Computed values

Compound	Space group	System	Functional	Remark	Result	experimental value
tetragonal ZrO$_{2}$	P4$_{2}$/nmc	neutral missing Zr atom (v$_{\mathrm{Zr}}$), supercell of 48 atoms, under zirconium-rich conditions	PBEsol	-	E$_{f}$ 16.61 eV	-
K2SnCl6	P21/c	-	PBEsol	-	lattice constant a 7.030 Å; unit-cell parameter b 7.248 Å; lattice parameter c 12.10 Å	a = 6.983, b = 7.012 Å (40 K, neutron powder diffraction, on the paper's own axes)
rhombohedral HfSiC$_{2}$	R3m	(11-20)-oriented surface, thickness t = 6.6 Å	PBE	-	ionisation energy 3.79 eV	-
orthorhombic Ti$_{2}$TaAl$_{3}$	Pmmm	(110)-oriented surface, thickness t = 9.2 Å	PBEsol	-	average nearest-neighbour interatomic distance 2.754 Å; height difference between the highest and lowest nuclei in the film 7.239 Å; min. internuclear distance 2.719 Å	-
Ni	-	(0001) film, about 8 Å thick, with Pd for the outermost Ni	LDA	-	calculated band gap E$_{g}$ 0.00 eV	-
orthorhombic HfSi$_{3}$O$_{8}$	Immm	-	rev-vdW-DF2	doubtful: it includes the strain energy of another functional's geometry	E$_{f}$ -2.92 eV per atom	-
monoclinic Ta$_{5}$MoC$_{6}$	C2/m	(100)-oriented surface, thickness t = 14.1 Å	r2SCAN	doubtful: it includes the strain energy of another functional's geometry	surface energy 3.24 J m⁻²	-
tohdite (HAl$_{5}$O$_{8}$)	-	neutral missing O atom (v$_{\mathrm{O}}$) (site 4 of 4), relative to the pure elements, supercell of 28 atoms	r2SCAN	-	E$_{f}$ 7.36 eV	-
BaAlSi	P-6m2	(11-20) surface, 4.3 Å film	LDA	doubtful	density of electronic states g(E) within roughly 0.2 eV on either side of the Fermi level 1.227 states/eV per atom	-
orthorhombic ScCoSn	Fmmm	(110)-oriented surface, thickness t = 4.6 Å	PBEsol	-	average nearest-neighbour interatomic distance 2.416 Å; height difference between the highest and lowest nuclei in the film 3.765 Å; min. internuclear distance 2.271 Å	-
rhombohedral TiSeTe	R3m	freestanding sheet, 1 layer thick	PBE+D3(BJ)	-	E$_{f}$ -0.68 eV per atom	-
tetragonal ordered Na$_{0.5}$K$_{0.5}$H	P4/mmm	-	RPBE	-	average volume per atom 20.3 Å^3/atom	-
hexagonal NbWS$_{2}$Se$_{2}$	P-6m2	neutral W antisite on the Nb site (W$_{\mathrm{Nb}}$), simulation box of 24 atoms	GFN1-xTB (tight binding)	-	density of electronic states g(E) within roughly 0.4 eV on either side of the Fermi level 0.417 states/eV per atom	-
Sn4S5Se3	Cm	-	PBEsol	-	average volume per atom 24.4 Å^3/atom	-
monoclinic ordered In$_{0.25}$Al$_{0.25}$Ga$_{0.5}$P	Cm	-	GFN1-xTB (tight binding)	-	ΔE$_{mix}$ vs. Cm InGa$_{3}$P$_{4}$ and Cm InAl$_{3}$P$_{4}$ -31.72 meV per atom	-
monoclinic Nb$_{3}$AsP$_{2}$	Cm	C incorporated on the As sublattice (C$_{\mathrm{As}}$) (site 1 of 2), 16.7% C-doped	PBEsol	-	lattice constant a 15.13 Å; unit-cell parameter b 3.328 Å; lattice parameter c 10.03 Å; average distance from the dopant site to its 6 nearest neighbors 2.396 Å; relative change in mean atomic volume -1.948 %	-